DFT results

formula  symmetry  system  functional  remark  average volume per atom [A^3/atom]  experiment
InAl3AsSb3  R3m  -  DFT-LDA  -  29  -
indium gallium phosphide InGa4P5  Cm  -  MACE-MPA-0 (machine-learned potential)  -  22  -
Ga8Pb intermetallic  I4/mmm  -  SevenNet-l3i5 (machine-learned potential)  -  21  -
Ca3SiO  Imma  -1.5% (010) biaxial strain  GAM  -  21  unstrained Ca3SiO (Pnma): volume = 20.98 Å³/atom (diffraction)
Ru4NiAl5 intermetallic  C2/m  +1.5% [010] uniaxial strain  HSE06 hybrid DFT  -  13  -
Fe5Co4Ni  P4/mmm  -  MACE-MPA-0 (machine-learned potential)  -  12  -
tin cadmium mercury sulfide SnCd2HgS4  I-42m  -  r2SCAN meta-GGA  -  28  -
HfFeAl5  P4/mmm  at 10 GPa  DFT (PBEsol)  -  15  -
cesium hexafluorobromate (CsBrF6)  R-3m  -  DFT-LDA  -  16  CsBrF6 (R-3): volume = 17.48 Å³/atom (diffraction)
Mn4N  Pm-3m  -1.6% uniaxial strain along [111]  r2SCAN meta-GGA  doubtful  13  unstrained Mn4N (Pm-3m): volume = 11.57 Å³/atom (diffraction)
titanium zirconium oxide Ti2ZrO6  P-3m1  -  DFT (PBEsol)  -  10  -
Au2AgZn intermetallic  P4/mmm  -  SevenNet-l3i5 (machine-learned potential)  -  17  -